Ca2Cl2Fe2O5Sr in I4/mmm by HSE06 -> calculated least direct gap 3.71 eV
zinc-blende GeSi in F-43m by HSE06 -> calculated least direct gap 2.50 eV, density 3.91 g/cm³, energy above competing phases 18 meV/atom
Al3S6Y in Pa-3 by r²SCAN+rVV10 -> calculated least direct gap 3.25 eV
FeMgNiSe4Sn in P63mc by HSE06+D3 -> calculated least direct gap 1.01 eV, density 6.05 g/cm³
Cd5Se4S in P3m1 by r²SCAN+rVV10 -> calculated least direct gap 1.07 eV
Li2NiO5Sc2 in R3m by HSE06 -> calculated least direct gap 4.59 eV
ZrTaN3 in Ibca by r2SCAN -> calculated least direct gap 1.44 eV
GaH7RbSm in P-1 by r2SCAN (remark: 4f levels left out) -> calculated least direct gap 1.81 eV
zircon-type HoO4V by HSE06 (remark: 4f levels left out) -> calculated least direct gap 4.48 eV [experimental value: band gap = 3.79 eV (optical absorption)]
Ba2MnTaO6 in I4/mmm by HSE06 -> calculated least direct gap 3.06 eV, density 7.53 g/cm³
KMnF6 in R-3 by r2SCAN -> calculated least direct gap 0.16 eV
Bi2Ca2ClO12P3 in P1 by HSE06 -> calculated least direct gap 5.26 eV
In2N3Sc in Cm by r2SCAN -> calculated least direct gap 0.22 eV
La2O6PdSi in P1 by r2SCAN -> calculated least direct gap 1.56 eV
Bi4SeTe5 in P2/m by rev-vdW-DF2 -> calculated least direct gap 0.17 eV
LaTaReO6 in P-4n2 by HSE06 -> calculated least direct gap 1.78 eV
CaFeO4V in P21/c by r²SCAN+U -> calculated least direct gap 1.33 eV
F15NO22S5Zr6 in P1 by HSE06 -> calculated least direct gap 4.03 eV, calculated band gap with spin-orbit coupling 4.03 eV
F2HfO5Te2 in Cmme by HSE06+D3 -> calculated least direct gap 4.94 eV, density 5.81 g/cm³, energy above competing phases 93 meV/atom
α-MgH2 in P42/mnm by HSE06 -> calculated least direct gap 5.79 eV
AgF3 in P6122 by HSE06 -> calculated least direct gap 2.28 eV
CsEu2F7 in Fd-3m by HSE06 -> calculated least direct gap 5.15 eV
Cs3Sb2Sm in P-43m by HSE06 (remark: 4f levels left out) -> calculated least direct gap 0.51 eV
Al3F17Sn2 in C2/c by HSE06 -> calculated least direct gap 6.57 eV